## orthorhombic Ga3PAsSb (No. 44)
r2SCAN+rVV10 results
theoretical E_g^dir: 0.710 eV

## monoclinic ZnSnO3 (zinc metastannate) (No. 12)
PBE0@PBE results
theoretical E_g^dir: 3.091 eV
measured: ZnSnO3 (R-3): band gap 3.7 eV (powder, optical absorption)

## anatase-type zirconium oxide (No. 141)
HSE06@PBE results
theoretical E_g^dir: 6.093 eV
measured: ZrO2 (monoclinic, P21/c): smallest direct gap 5.3 eV (electron energy loss spectroscopy)

## orthorhombic ZrSe2 (zirconium diselenide) (No. 29)
PBE results
theoretical E_g^dir: 0.784 eV
measured: ZrSe2 (P-3m1): smallest direct gap 1.61 eV

## tetragonal HfWO5 (No. 107), at 8 GPa
PBEsol results
theoretical E_g^dir: 1.631 eV

## monoclinic ScSbSeTe2 (No. 8)
HSE06 results
remark: doubtful: the step to a band edge, which was taken from another method's bands, may not hold here
theoretical E_g^dir: 0.555 eV

## Cs2CdPbBr6 (Fm-3m), -2% biaxial strain in the (001) plane
HSE06 results
theoretical E_g^dir: 3.509 eV

## monoclinic Ga4Al2P5As (No. 8), -2% biaxial strain in the (001) plane
HSE06@PBE results
theoretical E_g^dir: 2.162 eV

## KO3Cl (Pnma)
r2SCAN results
theoretical E_g^dir: 6.081 eV
measured: KO3Cl (P21/m): band gap 8.0 eV (reflection and photoemission yield spectra)

## monoclinic Bi2AuCuS4 (No. 6), +1.5% biaxial strain in the (001) plane, other dimensions held
LDA results
remark: doubtful: the gap is so narrow that the bands may be crossed or inverted
theoretical E_g^dir: 0.163 eV

## In6AlAs7 (I-4m2)
PBE0 results
theoretical E_g^dir: 1.253 eV

## α-cesium tin triiodide
vdW-DF-cx results
theoretical E_g^dir: 0.302 eV